Computed values

Within SevenNet-0 (machine-learned potential), ScCo2C in P6222 (-1.2% uniaxial strain along [1-100]) is found to have a volume of 11.5 Å3/atom.

Within r2SCAN, Ag<sub>4</sub>Zn<sub>2</sub>SnSiO<sub>8</sub> in No. 1 is found to have a volume of 13.9 Å3/atom.

PbZn5S4Se2 in P3m1 was studied in PBEsol, where its volume equals 22.0 Å3/atom.

Ba4Hf3S10 in I4/mmm was studied in PBEsol, where its volume equals 25.1 Å3/atom.

Within PBEsol, TiAlMo5 in Fmm2 (at 3 GPa) is found to have a volume of 15.1 Å3/atom.

Ba2SrHf3O9 in P4/mmm was studied in CHGNet 0.3.0 (machine-learned potential), where its volume equals 14.7 Å3/atom.

CaGa<sub>2</sub>Bi<sub>2</sub> in No. 194 was studied in MACE-MPA-0 (machine-learned potential), where its volume equals 30.7 Å3/atom.

Within WC, In<sub>4</sub>SnC<sub>2</sub>Te in No. 187 is found to have a volume of 20.3 Å3/atom.

Cs2InBiI6 in Fm-3m (+1.5% biaxial strain in the (111) plane) was studied in PET-OMAD-S (machine-learned potential), where its volume equals 47.5 Å3/atom.

magnesium orthogermanate in No. 122 (biaxially strained by +3% in the (001) plane) was studied in rigid-ion Morse (force field), where its volume equals 12.6 Å3/atom. Measurements on unstrained Mg2GeO4 (Fd-3m) find a volume of 10.01 Å³/atom (diffraction).

Within PBEsol, germanium diselenide in No. 15 is found to have a volume of 27.0 Å3/atom.

NiAu<sub>2</sub> in No. 12 (P = 16 GPa) was studied in PET-OMat-S (machine-learned potential), where its volume equals 14.2 Å3/atom.

Sr<sub>2</sub>Sn<sub>2</sub>Bi in No. 65 was studied in r2SCAN, where its volume equals 33.8 Å3/atom.

lead scandium tantalate in No. 123 was studied in SevenNet-0+D3(BJ) (machine-learned potential), where its volume equals 13.5 Å3/atom.

Au<sub>2</sub>CuSn<sub>4</sub> in No. 12 (P = 2 GPa) was studied in r2SCAN, where its volume equals 22.0 Å3/atom.

Within r²SCAN+D3(BJ), germanium(IV) sulfide in No. 152 is found to have a volume of 22.6 Å3/atom. Experiment gives GeS2 (I-42d) a volume of 22.88 Å³/atom (diffraction).

Within r2SCAN, TaCu<sub>2</sub>Al in No. 194 is found to have a volume of 14.1 Å3/atom.

La<sub>2</sub>NiIn<sub>4</sub>Ge<sub>2</sub> in No. 139 was studied in MACE-MPA-0 (machine-learned potential), where its volume equals 24.5 Å3/atom.

Y<sub>3</sub>Ir in No. 63 (P = 6 GPa) was studied in PET-MAD-S 1.6 (machine-learned potential), where its volume equals 24.7 Å3/atom.

Rb<sub>4</sub>PtAs<sub>2</sub> in No. 166 (P = 4.5 GPa) was studied in vdW-DF3-opt2, where its volume equals 32.4 Å3/atom.

Within HSE06, Ru<sub>7</sub>Rh<sub>2</sub>Ni in No. 156 (biaxially strained by -4.5% in the (0001) plane) is found to have a volume of 12.2 Å3/atom.

potassium lead tribromide in No. 62 was studied in PBEsol, where its volume equals 32.5 Å3/atom.

Within r²SCAN+D4, neon in No. 225 is found to have a volume of 17.3 Å3/atom.

Within r²SCAN+D3(BJ), C<sub>10</sub>H<sub>12</sub>Br<sub>2</sub>CuN<sub>4</sub>O<sub>2</sub> in No. 2 is found to have a volume of 10.5 Å3/atom. In the lab, it shows a volume of 10.84 Å³/atom (123 K, diffraction).

Within PBEsol, CdHg3MgTe5 in R3m (at 1.5 GPa) is found to have a volume of 33.1 Å3/atom.

Hf3TiRu2 in Amm2 was studied in r2SCAN, where its volume equals 17.6 Å3/atom.

Within r2SCAN, NpSn<sub>3</sub> in No. 123 (biaxially strained by +1.5% in the (100) plane) is found to have a volume of 25.9 Å3/atom. As measured, unstrained NpSn3 (Pm-3m) has a volume of 24.77 Å³/atom (diffraction).

Mg<sub>2</sub>Cd<sub>2</sub>Se<sub>3</sub>Te in No. 5 was studied in WC, where its volume equals 28.6 Å3/atom.

Within r²SCAN+D3(BJ), C<sub>14</sub>H<sub>6</sub>Mn<sub>2</sub>O<sub>6</sub> in No. 2 (P = 6 GPa) is found to have a volume of 9.3 Å3/atom. Experimentally, C14H6Mn2O6 (P-1) at ambient pressure has a volume of 12.14 Å³/atom (150 K, diffraction).

Os2Fe4GaSn in Amm2 (+2.4% biaxial strain in the (010) plane) was studied in MACE-MPA-0 (machine-learned potential), where its volume equals 14.2 Å3/atom.

Within r2SCAN, C<sub>14</sub>H<sub>18</sub>Br<sub>2</sub>At<sub>2</sub>N<sub>2</sub> in No. 2 (P = 3 GPa) is found to have a volume of 10.6 Å3/atom.

Within optB88-vdW, TiRu2Si in Fm-3m is found to have a volume of 13.6 Å3/atom.